1. Bi4 I1 O4 P1 (C2/m): PBE+D3 (remark: doubtful: the gap is so narrow that the bands may be inverted) hole mass (harmonic mean over directions) 0.367 m_e
2. Hf2Zr2TiN5 (R-3m): MACE-MPA-0 (machine-learned potential) energy of formation -1.8 eV per atom
3. Mg1 Mn1 Te2 (Cm): DFT (PBEsol) shortest distance from Te to its first shell of neighbours 2.677 Å, longest distance from Te to its first shell of neighbours 2.801 Å
4. Al2 As1 Ga1 Sb2 (Imm2): DFT (PBE) volume 28 Å³ per atom
5. LiNbO2 (P63/mmc), +0.5% biaxial strain in the (0001) plane: MACE-MPA-0 (machine-learned potential) (remark: without LO-TO splitting) top optical phonon 528 cm⁻¹
6. TaWO4 (Cmmm): PET-OMAD-S (machine-learned potential) shear modulus (Hill average) 120.9 GPa, Young's modulus (Hill average) 316.6 GPa, Poisson's ratio (Hill average) 0.309, longitudinal speed of sound in a polycrystal 6.462 km/s, transverse speed of sound in a polycrystal 3.396 km/s, elastic Debye temperature 503.5 K
7. Au9 Gd5 Si4 Zn3 (P-6): PBE+U volume 20 Å³ per atom
8. ordered Si0.5Sn0.5 (P63mc), under 2 GPa pressure: DFT (r2SCAN) theoretical smallest direct gap 0.517 eV
9. orthorhombic ZnGeN2: SevenNet-0 (machine-learned potential) volume 12 Å³ per atom [experimental value: volume = 11.40 Å³/atom (diffraction)]
10. Lu1 O6 Ti2 Y1 (P4/mmm): DFT (r2SCAN) density of states within about 0.2 eV of the Fermi level 0.390 states/eV per atom
11. B2 Mn1 Ni4 Si1 (I4/mcm): DFT (PBE) net moment 0.3 μB per atom
12. Se1 Te2 Zn3 (P3m1): PET-OMAD-S (machine-learned potential) bulk modulus 53 GPa